Formula	Symmetry	Functional	Volume [A^3/atom]	measured
trigonal Mg3PtCu2	P-3m1	r2SCAN meta-GGA	15.3	-
B2 YMg	Pm-3m	r2SCAN meta-GGA	27.8	volume = 27.20 Å³/atom (diffraction)
monoclinic Ba3Te2F2	C2/m	r2SCAN+rVV10	31.1	-
tetragonal SmMn4Al8	I4/mmm	r2SCAN meta-GGA	15.7	-
La2Pd6Au	P-3m1	r2SCAN meta-GGA	19.6	-
Sr2Pt3GaSn4	P-4m2	r2SCAN meta-GGA	23.5	-
hexagonal Ba3Al5	P63/mmc	r2SCAN meta-GGA	29.3	-
orthorhombic CrCmO3	Pnma	r2SCAN+U	11.5	-
tetragonal Y3In	I4/mmm	r2SCAN meta-GGA	29.0	-
Co3Ni2	R-3m	r2SCAN meta-GGA	10.7	-
monoclinic Sc2Pt2SbAs	Pm	r2SCAN meta-GGA	20.3	-
BaSrIn2	Fm-3m	r2SCAN meta-GGA	36.1	-